First-principles data

* ordered GaP$_{0.5}$As$_{0.5}$ in R-3m, No. 166, on the lattice of Al2PAs: GGA-PBEsol compression modulus 104 GPa
* cubic K$_3$Sb: GGA-PBE calculated band gap E$_g$ 0.80 eV [experiment: band gap = 1.4 eV (cubic, p-type)]
* ordered Mo$_{0.25}$W$_{0.75}$ in Fm-3m, No. 225: GGA-PBEsol compression modulus 315 GPa
* body-centered cubic Rb: LDA volume per atom 77.4 Å^3/atom [experiment: volume = 88.37 Å³/atom (77 K, diffraction)]
* TiZn$_3$ in Fm-3m, No. 225: PET-OMat-S (machine-learned potential) lowest zone-centre optic mode frequency (negative when imaginary) 148.6 cm-1
* ZrTaN$_2$ in P-6m2, No. 187: r²SCAN electronic density of states near the Fermi level (within about 0.2 eV) 0.358 states/eV per atom, Fermi velocity averaged over the Fermi surface 4.595 10⁵ m/s, G$_{VRH}$ 174.5 GPa, VRH Young's modulus 439.2 GPa, c$_{11}$ 569.0 GPa, c$_{12}$ 179.5 GPa
* rock-salt YSe in Fm-3m: PET-OMAD-S (machine-learned potential) Poisson's ratio from the Hill-averaged bulk and shear moduli 0.358
* LaCuSb$_2$ in P4/nmm, No. 129: GGA-PBE volume per atom 25.2 Å^3/atom
* BeTe in F-43m, No. 216, -1% uniaxial strain along [111]: RPBE+D3 average electron effective mass 0.29 m0
* ordered Cd$_{0.5}$Zn$_{0.5}$S$_{0.5}$Se$_{0.5}$ in P3m1, No. 156: GGA-PBEsol formation energy from the elements -0.65 eV atom⁻¹
* rock-salt SrO: PBE+D3 calculated band gap E$_g$ 3.32 eV [experiment: band gap = 6.0 eV (NaCl type, approximate)]
* LiCu$_2$Al in Fm-3m, No. 225, on the lattice of LiAg2Al: PET-OMAD-S (machine-learned potential) compression modulus 34 GPa